Calculated properties

compound  symmetry  method  result  measured
ZnNiO2  #123  r²SCAN+U  largest atomic moment 1.67 μB; magnetisation 0.00 T; lead of parallel spins over the best other order -112 meV per magnetic atom  -
Cs2TlNiO4  Aem2  r²SCAN+U  largest atomic moment 1.83 μB; magnetisation 0.00 T; lead of parallel spins over the best other order -112 meV per magnetic atom  -
Gd6CoSi3  #71  r2SCAN meta-GGA  largest atomic moment 7.44 μB; magnetisation 2.23 T; size of the spin polarisation at Fermi level 31 %  -
KLiFe2O4  P21  r2SCAN meta-GGA  largest atomic moment 3.52 μB; magnetisation 0.00 T; lead of parallel spins over the best other order -423 meV per magnetic atom  -
Fe2O3  Cmc21  PBE+U  largest atomic moment 3.51 μB; magnetisation 0.00 T; lead of parallel spins over the best other order -400 meV per magnetic atom  Fe2O3 (maghemite (γ)): saturation magnetisation 0.511 T (297 K); Fe2O3 (α, corundum, R-3c): ordered moment 5 μB (for Fe)
Ba6MgSnO2  Fm-3m  r²SCAN+rVV10  largest atomic moment 0.36 μB; magnetisation 0.07 T; size of the spin polarisation at Fermi level 44 %; lead of parallel spins over the best other order 27 meV per magnetic atom  -
Ca2MnPtSi  #63  r2SCAN meta-GGA  largest atomic moment 3.68 μB; magnetisation 0.00 T; size of the spin polarisation at Fermi level 0.0 %; lead of parallel spins over the best other order -241 meV per magnetic atom  -
A-site-ordered perovskite LaCu3Fe4O12  -  PBE+U  largest atomic moment 3.80 μB; magnetisation 0.00 T; lead of parallel spins over the best other order -185 meV per magnetic atom  ordered moment 4.03 μB (for Fe, 50 K, neutron powder diffraction)
LiCr2O4  Imma  r²SCAN+U  largest atomic moment 2.37 μB; magnetisation 0.00 T; lead of parallel spins over the best other order -7.5 meV per magnetic atom  -
La3UGe8  #115  DFT (PBE)  largest atomic moment 2.46 μB; magnetisation 0.12 T; size of the spin polarisation at Fermi level 43 %; lead of parallel spins over the best other order 7 meV per magnetic atom  -
NaU2O2Br6  #71  r²SCAN+rVV10  largest atomic moment 1.27 μB; magnetisation 0.00 T; lead of parallel spins over the best other order -9 meV per magnetic atom  -
VBrF  #109  r²SCAN+U  largest atomic moment 2.29 μB; magnetisation 0.00 T; lead of parallel spins over the best other order -18.6 meV per magnetic atom  -
PdRuF7  #4  r²SCAN+rVV10  largest atomic moment 1.50 μB; magnetisation 0.00 T; lead of parallel spins over the best other order -5.8 meV per magnetic atom  -
LiTi2Tc  P4/mmm  r2SCAN meta-GGA  largest atomic moment 0.37 μB; magnetisation 0.19 T; size of the spin polarisation at Fermi level 12 %  -
NaMn2As2  #139  r2SCAN meta-GGA  largest atomic moment 3.73 μB; magnetisation 0.00 T; size of the spin polarisation at Fermi level 0.0 %; lead of parallel spins over the best other order -309.3 meV per magnetic atom  -
V6O13  #12  DFT (PBE)  largest atomic moment 0.74 μB; magnetisation 0.21 T; size of the spin polarisation at Fermi level 94 %; lead of parallel spins over the best other order 2 meV per magnetic atom  -
CsNaCoO3  #63  r²SCAN+U  largest atomic moment 2.13 μB; magnetisation 0.00 T; lead of parallel spins over the best other order -28.4 meV per magnetic atom  -
Co3MnSe8  #148  r2SCAN meta-GGA  largest atomic moment 4.25 μB; magnetisation 0.43 T; size of the spin polarisation at Fermi level 100 %; lead of parallel spins over the best other order 82 meV per magnetic atom  -
FeN2  #58  DFT (PBE)  largest atomic moment 0.20 μB; magnetisation 0.00 T; size of the spin polarisation at Fermi level 0.0 %; lead of parallel spins over the best other order 0.0 meV per magnetic atom  -
EuPtGe3  #107  r2SCAN meta-GGA  largest atomic moment 6.81 μB; magnetisation 0.00 T; size of the spin polarisation at Fermi level 0.0 %; lead of parallel spins over the best other order -3 meV per magnetic atom  saturation moment per atom 1.3 μB (BaNiSn3-type tetragonal, single crystal, in a saturating field, 1.85 K, magnetisation)
LaPtSn  F-43m  r2SCAN meta-GGA  largest atomic moment 0.15 μB; magnetisation 0.11 T; size of the spin polarisation at Fermi level 70 %; lead of parallel spins over the best other order 9.8 meV per magnetic atom  -
Co2O3  #12  r²SCAN+U+rVV10  largest atomic moment 2.76 μB; magnetisation 0.00 T; lead of parallel spins over the best other order -136 meV per magnetic atom  -
CuMn2F6  #5  r2SCAN meta-GGA  largest atomic moment 4.14 μB; magnetisation 0.25 T; lead of parallel spins over the best other order -59 meV per magnetic atom  -
CrBrF2  I41/amd  r²SCAN+U  largest atomic moment 2.42 μB; magnetisation 0.00 T; lead of parallel spins over the best other order -23 meV per magnetic atom  -